First-principles data

* Cu3HoBa2O6 [P4/mmm]: HSE06 theoretical density 6.85 g/cm^3, signed distance to the hull of all other phases (positive above) -8 meV atom⁻¹
* NbRb2OBr5 [I4mm]: G0W0@r2SCAN lowest direct QP gap from one-shot GW starting from r2SCAN 3.71 eV, G₀W₀/r²SCAN gap difference E_g(direct) − E_g(fundamental) 0.03 eV
* LuAgRb2I6 [Fm-3m]: HSE06 calculated electronic band gap 3.21 eV
* ScGdN2 [R-3m]: PBE theoretical density 7.11 g/cm^3, signed distance to the hull of all other phases (positive above) 73 meV atom⁻¹, cohesive energy E_c 6.25 eV per atom, total DOS at the Fermi energy 0.03 per eV per atom
* RbF3 [R-3m]: GW (G0W0@r2SCAN) calculated electronic band gap 7.41 eV
* Ta3Sn [Pm-3n]: r2SCAN average volume per atom 18.5 Å3/atom; vs expt.: volume = 18.36 Å³/atom (diffraction)
* AlKSiS4 [I-4]: a fit to the RPA's screening (on r2SCAN's bands) reciprocal screening length 1.20 Å⁻¹
* Fe4Cu3LaO12 [C2/m]: HSE06 average volume per atom 10.0 Å3/atom; vs expt.: Fe4Cu3LaO12 (Im-3): volume = 10.25 Å³/atom (300 K, diffraction)
* La2Ca3Ge3 [P63/mcm]: r2SCAN net magnetic moment μ 0.00 μB/atom
* Cs2ReSe4 [Pnma]: r2SCAN+rVV10 calculated electronic band gap 0.00 eV
* Sr3Cr10O16 [Pmm2]: r2SCAN+U average volume per atom 12.3 Å3/atom
* RbSnBr3 [Pna21]: an optimally tuned hybrid (PBE-based, with a spin-orbit correction) calculated smallest vertical gap minus fundamental gap at the optimally tuned hybrid level 0.00 eV
* Fe4BaO7 [P312]: r2SCAN+U ΔE_f -1.98 eV per atom
* ordered UAs0.5P0.5 [R-3m]: r2SCAN+rVV10 average volume per atom 23.8 Å3/atom
* Hg2CdO6Se [P-1]: r2SCAN average volume per atom 15.6 Å3/atom; vs expt.: volume = 15.30 Å³/atom (diffraction)
* NiCo9 [R-3m]: r2SCAN average volume per atom 10.7 Å3/atom
* Co2CsF7 [P4/mmm]: r2SCAN+U ΔE_f -2.36 eV per atom
* Ac3Ba2As4 [C2/m]: r2SCAN average volume per atom 38.7 Å3/atom
* ScTl2LiCl6 [Fm-3m]: r2SCAN+rVV10 calculated electronic band gap 4.19 eV
* OsI2F4 [C2/m]: r2SCAN average volume per atom 22.6 Å3/atom
* ScMoO4 [I41/a]: r2SCAN theoretical density 5.19 g/cm^3, signed distance to the hull of all other phases (positive above) 66 meV atom⁻¹, cohesive energy E_c 6.30 eV per atom
* AcRa2SbO6 [R3]: r2SCANh ΔE_f -2.63 eV per atom
* SnY2Ag2Te5 [R3m], NSP calculation: r2SCAN ΔE_f -0.90 eV per atom
* Sc2SmRb2SbO8 [P-1]: r2SCAN+rVV10 average volume per atom 17.4 Å3/atom
* Rb2PtP2 [Cmcm]: PBE average volume per atom 30.8 Å3/atom
* SnPb2Sm [P4/mmm]: the free ion's multiplets μ_eff (free f ion, 300 K) 1.6 μB
* VSn3Sr4O12 [P21]: r2SCAN+U ΔE_f -2.65 eV per atom
* lithium aluminum disulfide [I-42d]: r2SCAN theoretical density 2.06 g/cm^3, signed distance to the hull of all other phases (positive above) -88 meV atom⁻¹, cohesive energy E_c 4.24 eV per atom
* MoNb2TiC4 [P3m1]: r2SCAN average volume per atom 10.7 Å3/atom
* ZrH [P42/m]: r2SCAN average volume per atom 12.5 Å3/atom; vs expt.: ZrH (P42/mmc): volume = 13.01 Å³/atom (diffraction)
* Sr2GeTcO6 [Fm-3m]: r2SCAN theoretical density 6.23 g/cm^3, signed distance to the hull of all other phases (positive above) 63 meV atom⁻¹, cohesive energy E_c 5.49 eV per atom
* InAuSe2 [P-4m2]: HSE06 calculated electronic band gap 0.00 eV